WC run on Co2CaN2 [I4/mcm] finished: formation energy from the elements = -0.6 eV/atom
LAK run on Mg6Sb2N [Fm-3m] finished: formation energy from the elements = -0.3 eV/atom
SevenNet-l3i5 (machine-learned potential) run on FeMn2Hf3 [P4/mmm] finished: formation energy from the elements = -0.2 eV/atom
DFT (PBEsol) run on ZrHfLiN3 [C2/m] (remark: doubtful: it relaxed to a cell whose proportions differ from the given one's by over 8%) finished: formation energy from the elements = -1.6 eV/atom
PET-OMAD-S (machine-learned potential) run on NbGe [P213] finished: formation energy from the elements = -0.5 eV/atom
DFT (PBEsol) run on RhPt2Cu5 [I4/mmm] finished: formation energy from the elements = -0.1 eV/atom
vdW-DF2 run on CoLaPoO6 [P312] (remark: doubtful: it includes the strain energy of another functional's geometry) finished: formation energy from the elements = -1.7 eV/atom
PET-OMat-S (machine-learned potential) run on CaYAgAl [F-43m] finished: formation energy from the elements = -0.3 eV/atom
BLYP run on Li3PTe2Se2 [Pc] finished: formation energy from the elements = -0.7 eV/atom
rVV10 run on InSb3S6 [P21/m] finished: formation energy from the elements = -0.4 eV/atom
r2SCAN+SOC run on CaBa8 [I4/mmm] (remark: doubtful: it includes the strain energy of another functional's geometry) finished: formation energy from the elements = 0.0 eV/atom
HSE06 hybrid DFT run on AuPb2I7 [P-1] finished: formation energy from the elements = -0.6 eV/atom
PET-MAD-S 1.6 (machine-learned potential) run on Cu10Au5Ag [Immm] finished: formation energy from the elements = 0.0 eV/atom
DFT (PBEsol) run on Pb2CdSSe2 [Imm2] finished: formation energy from the elements = -0.5 eV/atom
DFT-LDA run on GaPdO2 [R-3m] (remark: doubtful: it includes the strain energy of another functional's geometry) finished: formation energy from the elements = -1.6 eV/atom
DFT (PBEsol) run on InPtZr [F-43m] finished: formation energy from the elements = -0.7 eV/atom
r2SCAN meta-GGA run on Pb3BeS4 [P-43m] finished: formation energy from the elements = -0.5 eV/atom
WC run on Zn2Mg2Cu4Au [Imm2] (remark: doubtful: it includes the strain energy of another functional's geometry) finished: formation energy from the elements = -0.1 eV/atom
DFT-LDA run on chalcopyrite AIS [I-42d] finished: formation energy from the elements = -0.5 eV/atom
PET-OMat-S (machine-learned potential) run on Sc5GeSe5 [C2/m] finished: formation energy from the elements = -1.6 eV/atom
r2SCAN+rVV10 run on CoTiSi [Pnma] (remark: doubtful: it includes the strain energy of another functional's geometry) finished: formation energy from the elements = -0.8 eV/atom
r2SCAN+D3(BJ)+SOC run on RhSbS3 [P21/m] finished: formation energy from the elements = -0.5 eV/atom
HSE06 hybrid DFT run on Ga2CoMg [P21/c] (remark: doubtful: it includes the strain energy of another functional's geometry) finished: formation energy from the elements = -0.2 eV/atom
MACE-MPA-0 (machine-learned potential) run on MgBaSeSO8 [R3] finished: formation energy from the elements = -2.0 eV/atom
DFT-LDA run on Co8W [I4/mmm] (remark: doubtful: it includes the strain energy of another functional's geometry) finished: formation energy from the elements = 0.0 eV/atom
r2SCAN meta-GGA run on Cr4W [I4/m] (remark: doubtful: the reference from which the result counts may be unsound) finished: formation energy from the elements = 0.3 eV/atom
r2SCAN meta-GGA run on Sn2Pd3Au2 [C2/m] finished: formation energy from the elements = -0.3 eV/atom
optB88-vdW run on LiSr4Bi3O12 [Im-3m] (remark: doubtful: it includes the strain energy of another functional's geometry) finished: formation energy from the elements = -1.9 eV/atom
vdW-DF-C09 run on ordered Cs1.5Rb0.5LiSb [Pm] (remark: doubtful: it includes the strain energy of another functional's geometry) finished: formation energy from the elements = -0.6 eV/atom
DFT-LDA run on Ti5Si3O [P63/mcm] (remark: doubtful: it includes the strain energy of another functional's geometry) finished: formation energy from the elements = -1.4 eV/atom
DFT (PBEsol) run on cubic GaPu3 (remark: not the ground state; doubtful) finished: formation energy from the elements = -0.4 eV/atom [expt.: formation enthalpy = -158.2 kJ/mol (solution calorimetry)]
r2SCAN meta-GGA run on CuLi5Sb2S8 [P1] (remark: doubtful: it includes the strain energy of another functional's geometry) finished: formation energy from the elements = -0.9 eV/atom